{"compound": "tetragonal IrRuHfY", "space_group": "No. 139", "method": "PBEsol", "density of states within about 0.4 eV of the Fermi energy [states/eV per atom]": 0.405, "GH [GPa]": 66.60, "Young's modulus (Voigt–Reuss–Hill average) [GPa]": 176.5, "maximum zone-centre phonon frequency ω_max of the modelled cell [cm^-1]": 219.1, "ΔE_mix vs. P4/mmm YHfIr2 and P4/mmm YHfRu2 [meV/atom]": -34.91, "Voigt-Reuss-Hill Poisson ratio ν_VRH": 0.325}
{"compound": "HgZn4Te5", "space_group": "I-4m2", "method": "PBEsol", "harmonic mean of the directional hole effective masses [m₀]": 0.138, "GH [GPa]": 21.51, "Young's modulus (Voigt–Reuss–Hill average) [GPa]": 56.21, "elastic stiffness c11 [GPa]": 82.00, "elastic stiffness c12 [GPa]": 23.84}
{"compound": "orthorhombic Pt5GeSi3", "space_group": "No. 38", "system": "on the lattice of Pt5PdSi3", "method": "MS-B86bl", "density of states within about 0.2 eV of the Fermi energy [states/eV per atom]": 0.337}
{"compound": "trigonal ZrHf2Se3Te3", "space_group": "No. 157", "method": "r²SCAN+D3(BJ)", "mass density [g cm⁻³]": 7.009, "⟨dNN⟩ [Å]": 2.740, "a-axis length [Å]": 6.704, "unit-cell edge length c [Å]": 6.501, "average distance between Zr and its 6 nearest neighbours [Å]": 2.797, "average distance between Hf and its 6 nearest neighbours [Å]": 2.774}
{"compound": "trigonal Rh3As2", "space_group": "No. 164", "method": "SevenNet-0 (machine-learned potential)", "remark": "doubtful: the cell is unstable against strain in DFT", "elastic stiffness c44 [GPa]": 28.93, "Voigt-Reuss-Hill Poisson ratio ν_VRH": 0.437, "longitudinal wave speed cL in a polycrystal [km/s]": 4.643, "transverse acoustic velocity vT in polycrystalline form [km/s]": 1.552, "Debye temperature derived from elastic moduli [K]": 208.8}
{"compound": "tetragonal TlKSe2", "space_group": "No. 140", "method": "PBEsol", "V/N [Å³/atom]": 28.4}
{"compound": "orthorhombic ReWTeSe3", "space_group": "No. 31", "method": "r²SCAN+rVV10", "formation enthalpy [eV per atom]": -0.25}
{"compound": "orthorhombic GaInMo2O8", "space_group": "No. 44", "method": "PET-OMat-S (machine-learned potential)", "K0 [GPa]": 183}
{"compound": "monoclinic Al3GaAsP2Sb", "space_group": "No. 8", "method": "GFN1-xTB (tight binding)", "longitudinal wave speed cL in a polycrystal [km/s]": 5.348, "transverse acoustic velocity vT in polycrystalline form [km/s]": 2.784, "Debye temperature derived from elastic moduli [K]": 327.7}
{"compound": "orthorhombic Sc4AsTe3", "space_group": "No. 65", "method": "PBEsol", "formation enthalpy [eV per atom]": -1.26}
{"compound": "rhombohedral BiLi2NaCl6", "space_group": "No. 146", "method": "PET-OMat-S (machine-learned potential)", "K0 [GPa]": 18}
{"compound": "cubic Co5Nb", "space_group": "No. 216", "system": "at 6 GPa", "method": "HSE06", "calculated energy gap [eV]": 0.00}
{"compound": "hexagonal PdBaTe", "space_group": "No. 187", "method": "vdW-DF3-opt1", "formation enthalpy [eV per atom]": -1.21}
{"compound": "beta-MoB", "system": "+2.4% biaxial strain in the (100) plane", "experiment": "unstrained MoB (β, Cmcm): band gap 0 eV (metallic, no gap)", "method": "HSEsol", "calculated energy gap [eV]": 0.00}
{"compound": "LaCuGe3", "space_group": "I4mm", "method": "r²SCAN+rVV10", "density of states within about 0.2 eV of the Fermi energy [states/eV per atom]": 0.322}
{"compound": "Cs2PbI2At2", "space_group": "I4/mmm", "system": "at 1.5 GPa", "method": "HISS", "V/N [Å³/atom]": 50.3}
{"compound": "rhombohedral Sn4GeSeTe4", "space_group": "No. 160", "method": "HSE12", "calculated energy gap [eV]": 0.48}
{"compound": "InGa2Sb2As", "space_group": "Imm2", "method": "TASK", "calculated energy gap [eV]": 0.64}
{"compound": "monoclinic HgCu2GeS2Te2", "space_group": "No. 5", "method": "PBEsol", "minimum optical phonon frequency ω_min at the Γ point (imaginary modes negative) [cm^-1]": 39.53}
{"compound": "MgO2", "space_group": "Pa-3", "experiment": "MgO2 (Pa-3): optical gap 4.41 eV (nanostructure, UV-Vis absorption)", "method": "LDA", "calculated energy gap [eV]": 4.04}
{"compound": "HfCo3", "space_group": "Pm-3m", "method": "r²SCAN", "remark": "without LO-TO splitting", "top zone-centre optical mode [cm^-1]": 247}
{"compound": "monoclinic CuAuLa2", "space_group": "No. 6", "method": "PET-OMat-S (machine-learned potential)", "K0 [GPa]": 53}
{"compound": "tetragonal Pt4MoCr", "space_group": "No. 123", "method": "MACE-MPA-0 (machine-learned potential)", "V/N [Å³/atom]": 15.0}
{"compound": "SrMgZnAl", "space_group": "F-43m", "system": "at 1.5 GPa", "method": "r²SCAN+D4", "density of states within about 0.2 eV of the Fermi energy [states/eV per atom]": 0.301, "average vF [10⁵ m/s]": 9.364}
{"compound": "orthorhombic W2TiC2", "space_group": "No. 71", "method": "PBEsol", "remark": "without LO-TO splitting", "top zone-centre optical mode [cm^-1]": 716}
{"compound": "In2BiP", "space_group": "P-4m2", "method": "AM05", "calculated energy gap [eV]": 0.00}
{"compound": "PdNiCuGa", "space_group": "I-4m2", "method": "MACE-MPA-0 (machine-learned potential)", "K0 [GPa]": 156}
{"compound": "tetragonal Mn4Mo", "space_group": "No. 87", "method": "r²SCAN", "remark": "doubtful", "mass density [g cm⁻³]": 7.090, "⟨dNN⟩ [Å]": 2.619, "a-axis length [Å]": 6.752, "unit-cell edge length c [Å]": 3.244, "mean distance between the manganese site and the 14 closest atoms [Å]": 2.864}
{"compound": "monoclinic Al2Ti5", "space_group": "No. 12", "method": "EAM (force field)", "remark": "doubtful: it relaxed to a cell whose proportions differ from the given one's by over 8%; without LO-TO splitting", "top zone-centre optical mode [cm^-1]": 359}
{"compound": "Cd3ZnHgSe3Te2", "space_group": "Cm", "method": "N12", "V/N [Å³/atom]": 29.6}
{"compound": "trigonal CuNb2CS2", "space_group": "No. 156", "system": "at 10 GPa", "method": "PBEsol", "V/N [Å³/atom]": 13.5}
{"compound": "InGa4Sb5", "space_group": "I-4m2", "method": "SevenNet-l3i5 (machine-learned potential)", "remark": "without LO-TO splitting", "top zone-centre optical mode [cm^-1]": 181}